First-principles data

Task: estimate the HSE06 result for tetragonal Sc3TiPt2 [P4/mmm].
Answer: calculated band gap 0.00 eV

Q: What does TPSS give for Ga2AlInSe2S2 [P3m1] (1 + 1 superlattice) (remark: doubtful: it includes the strain energy of another functional's geometry)?
A: The formation energy is -0.63 eV per atom.

Q: What does PBEsol give for Mg3Cd3SeSTe4 [Cm] (1 + 1 superlattice)?
A: The volume is 30.4 Å³ per atom.

Task: estimate the TM result for tetragonal HfPd2Cu [P4/mmm].
Answer: density of states within about 0.4 eV of the Fermi level 0.824 states/eV per atom

Q: What does PBEsol give for tetragonal YErPd2As2P2 [P4mm] (1:1 superlattice) (remark: doubtful)?
A: The density of states within about 0.4 eV of the Fermi level is 1.163 states/eV per atom and the spin polarisation near the Fermi level is -43.75 %.

Q: What does HSE06 give for tetragonal SrLi2O2 [I41/amd] (remark: doubtful)?
A: The hole mass (harmonic mean over directions) is 1.638 m_e.

Q: What does mTASK give for MnWO4 [P2/c] (remark: not the ground state)?
A: The largest spin moment on one atom is 4.662 μB.
In experiments on MnWO4 (P2/c), the ordered moment is 4.6 μB (for Mn, at a low temperature, by neutron powder diffraction, on a polycrystal).

Task: estimate the PBEsol result for L21 TaCo2Al.
Answer: elastic constant C44 133.6 GPa, largest spin moment on one atom 0.998 μB, Poisson's ratio (Hill average) 0.289, longitudinal speed of sound in a polycrystal 5.843 km/s, transverse speed of sound in a polycrystal 3.183 km/s and elastic Debye temperature 452.3 K
Experiment gives it an ordered moment of 0.75 μB (for Co).

Q: What does HSE06 give for InCrFBrCl [Pmmm] (3 + 3 superlattice)?
A: The largest spin moment on one atom is 3.706 μB.

Task: estimate the rev-vdW-DF2 result for a two-dimensional crystal of Po3Bi2 (bilayer, one layer rotated by 180°, Po over deeper-lying Po) (remark: doubtful).
Answer: ionization energy 4.88 eV

Task: estimate the r²SCAN result for cubic Hf4C [Pm-3m].
Answer: calculated band gap 0.00 eV

Task: estimate the r²SCAN result for tetragonal ScSF [P4/nmm].
Answer: volume 13.7 Å³ per atom

Q: What does HSE06 give for tetragonal Mg2LiY [P4/mmm] (1:1 superlattice)?
A: The formation energy is -0.07 eV per atom.

Q: What does r2SCAN+D3(BJ)-ATM give for monoclinic Pd3Pt3Cu4 [P2/c] (2:2 superlattice)?
A: The formation energy is -0.05 eV per atom.

Task: estimate the r2SCAN+rVV10 result for a two-dimensional crystal of Mn2Ga2Se5 (remark: not the ground state).
Answer: formation energy -0.77 eV per atom

Task: estimate the HSE06 result for a two-dimensional crystal of chromium sulfide chloride (CrSCl) (double layer, interlayer rotation 180°, Cl–Cl eclipsed across the interface).
Answer: largest spin moment on one atom 2.992 μB

Task: estimate the SevenNet-l3i5 (machine-learned potential) result for trigonal TiCo2As2 [P-3m1].
Answer: formation energy -0.47 eV per atom

Q: What does PBEsol give for hexagonal NaLiB2C2 [P-6m2] (2:2 superlattice)?
A: The calculated band gap is 0.89 eV.

Q: What does PBEsol give for monoclinic Cd3Zn3SeSTe4 [Pm] (1:1 superlattice)?
A: The calculated band gap is 0.24 eV.

Q: What does LDA give for trigonal Sc3Bi2Te [P-3m1] (remark: doubtful: it includes the strain energy of another functional's geometry)?
A: The formation energy is -0.97 eV per atom.

Task: estimate the MS-B86bl result for trigonal niobium subcarbide (Nb2C) [P-3m1] (remark: doubtful: it includes the strain energy of another functional's geometry).
Answer: formation energy -0.54 eV per atom
In the lab, Nb2C (phase not stated) shows a formation enthalpy of -45.4 kcal/mol (298 K).

Task: estimate the SevenNet-l3i5 (machine-learned potential) result for Mn2Rh2Co2AlGa [P-4m2] (2 + 2 superlattice).
Answer: formation energy -0.45 eV per atom

Q: What does LDA+SOC give for 1T-tantalum(IV) sulfide [P-3m1]?
A: The density of states within about 0.4 eV of the Fermi level is 0.481 states/eV per atom.

Task: estimate the HSE06 result for cubic Pd3Al [Pm-3m].
Answer: formation energy -0.75 eV per atom

Q: What does PBEsol give for tetragonal HfTiGe [P4/nbm] (2:2 superlattice) (remark: doubtful: the average over energy may be far from the value at the Fermi level itself, and can even change the other way)?
A: The density of states within about 0.4 eV of the Fermi level is 0.554 states/eV per atom.

Q: What does HSE12 give for Ti3Al [P63/mmc]?
A: The calculated band gap is 0.00 eV.
Experiment gives Ti3Al (P63/mmc) a band gap of 0 eV (metallic, no gap).

Q: What does PET-MAD-S 1.6 (machine-learned potential) give for Ca3MgC [Pm-3m]?
A: The shear modulus (Hill average) is 20.93 GPa, the Young's modulus (Hill average) is 51.65 GPa, the elastic constant C11 is 67.18 GPa, the elastic constant C12 is 14.92 GPa, the elastic constant C44 is 18.03 GPa and the highest zone-centre vibration of the computed cell is 320.4 cm⁻¹.

Task: estimate the vdW-DF3-opt2 result for MoPt2-type VPt2.
Answer: formation energy -0.56 eV per atom
In experiments on it, the formation enthalpy is -111.6 kJ/mol (direct synthesis calorimetry at 1473 K).

Task: estimate the r²SCAN result for orthorhombic Ba2Ag4Zn2SiGe [Pmm2] (1:1 superlattice).
Answer: mean distance from Ge to its 4 nearest neighbours 2.691 Å

Task: estimate the r²SCAN result for tetragonal GdLuTi4Ir4 [P4/nmm] (2:2 superlattice).
Answer: formation energy -0.89 eV per atom

Q: What does TM give for orthorhombic MoFe3 [Cmcm] (remark: doubtful: it includes the strain energy of another functional's geometry)?
A: The formation energy is 0.10 eV per atom.

Task: estimate the PBEsol result for orthorhombic La4Pd4CuAg [Pmma] (2:2 superlattice).
Answer: density of states within about 0.4 eV of the Fermi level 0.722 states/eV per atom